HSE06 hybrid DFT run on CdMgSeS (P3m1) finished: theoretical E_gap = 2.4 eV
HSE06 hybrid DFT run on Mg7SiN6 (Ibam) finished: theoretical E_gap = 2.8 eV
HSE06 hybrid DFT run on MoZnSr2O6 (P21/c) finished: theoretical E_gap = 3.7 eV; vs experimental value: MoZnSr2O6 (I4/m): band gap 2.7 eV (powder, diffuse reflectance)
GW (G0W0@r2SCAN) run on Li3MoO4 (P-1), start: r²SCAN finished: theoretical E_gap = 2.4 eV